Simulation summary

L12 Fe3Ga ((001) biaxial strain, ε = +1%) was studied in HSE03, where its density of states within about 0.2 eV of the Fermi level equals 0.512 states/eV per atom, its spin polarisation near the Fermi level equals -48.41 %, its largest spin moment on one atom equals 3.022 μB, its energy relative to the unstrained cell equals -5.944 meV/atom and its mean in-plane stress, positive in tension equals -3.998 GPa. Measurements on unstrained Fe3Ga (Fm-3m) find an ordered moment of 2.5 μB (for Fe).

Within HSE06, TiN ((111) biaxial strain, ε = +1%) is found to have a density of states within about 0.2 eV of the Fermi level of 0.327 states/eV per atom, a mean Fermi velocity of 9.072 10⁵ m/s, an energy relative to the unstrained cell of 3.730 meV/atom and a mean in-plane stress, positive in tension of 6.185 GPa.

Within MS-PBEl, Cu3Pt (Pmm2) is found to have a density of states within about 0.2 eV of the Fermi level of 0.346 states/eV per atom and a mean Fermi velocity of 6.167 10⁵ m/s.

La2InSi (P4/mmm) was studied in v2-sregTM, where its density of states within about 0.2 eV of the Fermi level equals 0.658 states/eV per atom and its mean Fermi velocity equals 3.943 10⁵ m/s.

Within r2SCAN+rVV10, Ag2Ni3Zn (P4/mmm) is found to have a density of states within about 0.2 eV of the Fermi level of 0.816 states/eV per atom.

Within BEEF-vdW, YPd (Cmcm) is found to have a density of states within about 0.2 eV of the Fermi level of 0.714 states/eV per atom and a mean Fermi velocity of 4.762 10⁵ m/s.

TaNbTi2C3 (R3m) (on the lattice of TaNbW2C3) was studied in PBEsol, where its density of states within about 0.2 eV of the Fermi level equals 0.478 states/eV per atom.

SrMg2PtGa (I4mm) was studied in HSE06, where its density of states within about 0.2 eV of the Fermi level equals 0.466 states/eV per atom.

Gd2MnCo2 (Immm) was studied in LDA+U, where its density of states within about 0.2 eV of the Fermi level equals 1.169 states/eV per atom, its spin polarisation near the Fermi level equals 22.89 % and its largest spin moment on one atom equals 7.033 μB.

Fe7Pd (Im-3m) was studied in HSE06, where its density of states within about 0.2 eV of the Fermi level equals 0.506 states/eV per atom, its spin polarisation near the Fermi level equals -58.50 % and its largest spin moment on one atom equals 3.163 μB.

Within vdW-DF-cx, BaTaO3 (Pm-3m) (using the BaScO3 cell parameters) is found to have a density of states within about 0.2 eV of the Fermi level of 0.250 states/eV per atom.

Within TM, 2H-VTe2 (P63/mmc) is found to have a density of states within about 0.2 eV of the Fermi level of 0.246 states/eV per atom, a spin polarisation near the Fermi level of -21.62 % and a largest spin moment on one atom of 0.991 μB.

Within TASK, In2B3P5 (Imm2) is found to have a density of states within about 0.2 eV of the Fermi level of 0.057 states/eV per atom.

TiIr4Al3 (I4/mmm) was studied in LDA, where its density of states within about 0.2 eV of the Fermi level equals 0.305 states/eV per atom.

CaLaAl2Si2 (P-3m1) was studied in LAK, where its density of states within about 0.2 eV of the Fermi level equals 0.375 states/eV per atom.

Ta3Mg (P4/mmm) was studied in r2SCAN+SOC, where its density of states within about 0.2 eV of the Fermi level equals 0.753 states/eV per atom and its mean Fermi velocity equals 3.689 10⁵ m/s.

CaZn2Al (R-3m) (using the CaCu2Al cell parameters) was studied in rev-vdW-DF2, where its density of states within about 0.2 eV of the Fermi level equals 0.442 states/eV per atom and its mean Fermi velocity equals 6.923 10⁵ m/s.

Within HSE06, Mg2Ge (P4/nmm) is found to have a density of states within about 0.2 eV of the Fermi level of 0.221 states/eV per atom.

InGaTe (P3m1) (uniaxially strained by +1% along [0001]) was studied in AM05, where its density of states within about 0.2 eV of the Fermi level equals 0.330 states/eV per atom and its mean Fermi velocity equals 8.211 10⁵ m/s.

CaCu2Au3 (P6/mmm) (using the CaCu2Zn3 cell parameters) was studied in vdW-DF2, where its density of states within about 0.2 eV of the Fermi level equals 0.318 states/eV per atom.

Within r2SCAN+SOC, VRu2Zn (P4/mmm) is found to have a density of states within about 0.2 eV of the Fermi level of 0.647 states/eV per atom and a mean Fermi velocity of 3.608 10⁵ m/s.

MgScNi4 (F-43m) was studied in LAK, where its density of states within about 0.2 eV of the Fermi level equals 0.726 states/eV per atom.

Within r2SCAN+rVV10, CdI2-type ZrTe2 is found to have a density of states within about 0.2 eV of the Fermi level of 0.223 states/eV per atom and a mean Fermi velocity of 3.987 10⁵ m/s.

PtAg3 (Pm-3m) (external pressure of 4 GPa) was studied in OFR2 (remark: doubtful), where its density of states within about 0.2 eV of the Fermi level equals 0.279 states/eV per atom.